Crystal	Symmetry	System	Functional	Remark	Result	experiment
Ca3AgV4(PO4)8	C2/m	-	r2SCAN+U	-	bulk modulus 79 GPa	-
InGa2AlO6	C2/c	-	DFT (r2SCAN)	-	electronic permittivity 3.66; lowest optical vibration at Γ 82 cm⁻¹; highest vibration at Γ, with the longitudinal shift 812 cm⁻¹	-
orthorhombic Fe1 I4 Li2	#62	-	DFT (r2SCAN)	-	formation energy -0.91 eV/atom	-
triclinic Al7 Ga24 In1 N32	#1	-	r2SCANh	-	magnetic moment 0.00 μB/atom	-
monoclinic Ag2 Ge1 Hg1 S2 Se2	#7	neutral missing Ag atom, Ag-rich	DFT (r2SCAN)	-	formation energy 0.76 eV	-
cubic Ge1 Si7	#215	-	r2SCAN, without spin-orbit coupling, at 300 K	-	density-of-states mass of the electrons 0.34 mₑ; density-of-states mass of the holes 1.15 mₑ	-
DyPaO4	P4/mmm	-	DFT (r2SCAN)	4f levels left out	calculated band gap 2.81 eV	-
GdCoAl5	Cmcm	-	r2SCAN+rVV10	-	largest atomic moment 7.17 μB; magnetisation 0.00 T; size of the spin polarisation at Fermi level 0.00 %; lead of parallel spins over the best other order -17 meV per magnetic atom	-
orthorhombic In1 S3 Sc1	#70	-	DFT (r2SCAN)	-	volume 22.4 Å³/atom	-
rhombohedral Ir1 Pt1	#166	-	DFT (r2SCAN)	-	formation energy 0.03 eV/atom	-
triclinic Mg1 Na6 O24 P4 Si2 Zr3	#1	-	G0W0 with the Bethe-Salpeter equation (from r2SCAN)	-	calculated optical gap by G0W0 and the Bethe-Salpeter equation 6.15 eV; energy of the lowest direct exciton by G0W0 and the Bethe-Salpeter equation 6.15 eV; calculated binding energy of the exciton that the optical gap counts 1.59 eV	-
trigonal strontium digermanide	#164	(01-11) facet	DFT (r2SCAN)	-	surface energy 0.60 J/m2	-
monoclinic Cd2 Mg1 S2 Se1	#9	-	a hybrid's calculation of manganese's light (HSE06 ΔSCF on r2SCAN+U's structure, scaled to measurement)	-	energy of Mn²⁺'s emission 2.16 eV	-
tetragonal Cl7 Cs3 Sr2	#139	-	an estimate of Ce³⁺'s light (r2SCAN+U ΔSCF and a learned potential's force constants, scaled to measurement)	in a strongly distorted host	estimated energy of Ce³⁺'s 5d-4f emission 3.43 eV	-
orthorhombic Ge1 La1 Pd2	#62	-	DFT (r2SCAN)	-	bulk modulus 108 GPa	-
orthorhombic Al1 Rh5 Ti2	#55	dilute limit of Mo doping	DFT (r2SCAN)	-	heat of solution of Mo -0.15 eV; heat of solution of Mo at saturation 0.20 eV; change of volume by one atom of Mo 0.9 Å³	-
orthorhombic Fe1 Si1 Ta1	#62	(101) facet	DFT (r2SCAN)	-	adsorption energy of H by r2SCAN -1.08 eV; adsorption energy of OH by r2SCAN -2.041 eV; adsorption energy of H less that of OH by r2SCAN 0.96 eV	-
hexagonal close-packed osmium	-	-	DFT (r2SCAN)	-	volume 14.0 Å³/atom	volume 13.98 Å³/atom (diffraction)
cubic Cr1 Ga4	#229	(110) facet	DFT (r2SCAN)	on (110), next to Cr	barrier to splitting gaseous H2O in r2SCAN 0.06 eV; barrier to splitting adsorbed H2O in r2SCAN 0.65 eV; transition-state energy for splitting H2O in r2SCAN 0.065 eV	-
tetragonal ditungsten boride	#140	-	r2SCAN+rVV10	-	bulk modulus 354 GPa	-
tetragonal Nb5 W4	#139	(110) facet	DFT (r2SCAN)	-	surface energy 2.68 J/m2	-
ZrNi2Si2	I4/mmm	(103) surface, no spin	DFT (r2SCAN)	-	work function 4.44 eV	-
triclinic B2 O5 Pb2	#1	-	hybrid DFT (HSE06)	-	calculated band gap 3.76 eV	-
triclinic Cu2 O4 W1	#2	-	DFT (r2SCAN)	-	shear modulus 25 GPa; Young's modulus 66 GPa	-
triclinic Co1 O32 S8 Te7	#1	-	DFT (r2SCAN)	the magnetic order is undecided	largest atomic moment 2.83 μB; magnetisation 0.05 T; lead of parallel spins over the best other order 0.0 meV per magnetic atom	-
tetragonal Al2 La1 Pd2	#129	(101) facet	DFT (r2SCAN)	-	work function 3.11 eV	-
MgZnS2	I-42d	-	the study of doping limits (r2SCAN, against HSE06's band edges)	-	p-type doping limit above the valence-band top 0.15 eV; n-type doping limit below the conduction-band bottom 0.16 eV	-
orthorhombic Cd1 Cs1 Se3 Sm1	#63	(010) facet	band alignment (HSE06, as a correction to r2SCAN+rVV10)	4f levels left out	limiting barrier from InP by HSE06 -1.86 eV; barrier for holes from InP by HSE06 at the most stable face -1.86 eV; barrier for electrons from InP by HSE06 at the most stable face 3.47 eV	-
ScPd7Si2	I4/mmm	(105) surface	DFT (r2SCAN)	-	surface energy 1.65 J/m2	-
monoclinic Gd1 I6 Na3	#5	-	an estimate of Ce³⁺'s light (r2SCAN+U ΔSCF and a learned potential's force constants, scaled to measurement)	-	estimated energy of Ce³⁺'s 5d-4f emission 3.07 eV	-
monoclinic Li4 O16 Ti5 V3	#8	-	r2SCAN+U	-	volume 10.2 Å³/atom	-
HfV2O6	C2/m	-	hybrid DFT (HSE06)	-	calculated least direct gap 3.01 eV; density 5.09 g/cm³; energy above competing phases 19 meV/atom	-